hexagonal trilithium antimonide [P63/mmc]; PBE; calculated smallest direct gap 1.826 eV [experiment: Li3Sb (Fm-3m): smallest direct gap 3.1 eV (film, optical)]
rhombohedral germanium monotelluride, under 1.5 GPa; B3LYP; calculated smallest direct gap 1.062 eV
elpasolite cesium sodium yttrium fluoride; HSE06@PBE; calculated smallest direct gap 9.378 eV
c-boron monoarsenide, under 12 GPa; PBE0@PBE; calculated smallest direct gap 4.836 eV [experiment: BAs (zinc blende, F-43m) at ambient pressure: smallest direct gap 4.12 eV (300 K, spectroscopic ellipsometry)]
cubic lithium iodide, +1% uniaxial deformation along [001]; PBEsol; calculated smallest direct gap 4.301 eV [experiment: unstrained LiI (Fm-3m): band gap 5.9 eV]
rock-salt potassium bromide [Fm-3m]; r2SCAN; calculated smallest direct gap 5.078 eV [experiment: band gap 7.6 eV]
rock-salt barium monoselenide, under biaxial strain of +2% in the (001) plane, other dimensions fixed; GW (G₀W₀@PBE); calculated smallest direct gap 3.393 eV [experiment: unstrained BaSe (NaCl structure, Fm-3m): smallest direct gap 3.66 eV (2 K, at X)]
As2BGa [R3m], +1.5% uniaxial deformation along [0001]; r2SCAN; calculated smallest direct gap 0.611 eV
half-Heusler AsCoZr; GW (G₀W₀@PBE); calculated smallest direct gap 2.152 eV
rock-salt CaS [Fm-3m]; r2SCAN; calculated smallest direct gap 3.637 eV [experiment: smallest direct gap 5.3 eV]
B1 calcium monotelluride, under 1 GPa; GW (G₀W₀@PBE); calculated smallest direct gap 3.907 eV
AlIn2P2Sb [I-4m2], same cell size and shape as Ga2AlP2Sb; PBEsol; calculated smallest direct gap 0.675 eV
B2AsSb [R3m], at 8 GPa; HSE06@PBE; calculated smallest direct gap 2.502 eV
CaF2 [Fm-3m], +2% biaxial strain in the (111) plane; GW (G₀W₀@PBE); calculated smallest direct gap 10.76 eV [experiment: unstrained CaF2 (Fm-3m): smallest direct gap 12.1 eV (far-UV reflectance)]
rutile stannic oxide; PBEsol; calculated smallest direct gap 0.917 eV [experiment: band gap 3.6 eV (300 K, optical)]
rock-salt barium sulphide; GLLB-SC; calculated smallest direct gap 4.465 eV [experiment: smallest direct gap 3.94 eV (NaCl type, single crystal, 2 K, direct gap at X point)]
boron nitride [P-6m2], -2% (0001) biaxial strain; rev-vdW-DF2; calculated smallest direct gap 4.564 eV [experiment: BN (hexagonal (layered), P63/mmc): smallest direct gap 6.42 eV (film, 300 K, photocurrent excitation spectroscopy)]
α-quartz SiO2 [P3121]; GLLB-SC; calculated smallest direct gap 10.04 eV [experiment: SiO2 (P42/mnm): optical gap 8.75 eV (single crystal, 290 K, optical absorption threshold)]
ordered Cd0.5Mg0.5S0.5Se0.5 [P3m1]; PBEsol; calculated smallest direct gap 1.603 eV
zinc-blende CdTe [F-43m], +1.5% biaxial strain in the (001) plane; HSE06; calculated smallest direct gap 1.493 eV [experiment: unstrained CdTe (cubic, F-43m): band gap 1.45 eV]
AlGaN3Sc [I4mm], [110]–[001] shear strain: +4.5%; LDA; calculated smallest direct gap 0.645 eV
Mg2STe [P-4m2]; rev-vdW-DF2; calculated smallest direct gap 1.725 eV
BGaP2 [P-4m2], under 3 GPa; GW (G₀W₀@PBE); calculated smallest direct gap 1.383 eV
indium(III) phosphide, +2.4% uniaxial deformation along [110], cell otherwise fixed; HSE06@PBE; calculated smallest direct gap 1.132 eV [experiment: unstrained InP (F-43m): band gap 1.35 eV (300 K)]
defect chalcopyrite mercury gallium telluride; r2SCAN; calculated smallest direct gap 1.228 eV
Ga2NP [P-4m2]; PBE0; calculated smallest direct gap 1.025 eV
hexagonal La2O2S [P-3m1], at 6 GPa; HSE06@PBE; calculated smallest direct gap 4.970 eV
zinc telluride, +3% uniaxial deformation along [111]; HSE06; calculated smallest direct gap 2.077 eV [experiment: unstrained ZnTe (F-43m): band gap 2.39 eV (2 K)]
gallium(III) phosphide, -2.25% (001) biaxial strain; GW (G₀W₀@PBE); calculated smallest direct gap 2.917 eV [experiment: unstrained GaP (F-43m): smallest direct gap 2.76 eV (300 K)]
AlBN2 [P-4m2], -2% (110) biaxial strain; HSE06@PBE; calculated smallest direct gap 4.273 eV
dipotassium sulfide [Fm-3m], under 3 GPa; PBEsol; calculated smallest direct gap 3.026 eV
ordered Cd0.5Hg0.5Te [P3m1]; RPBE; calculated smallest direct gap 0.178 eV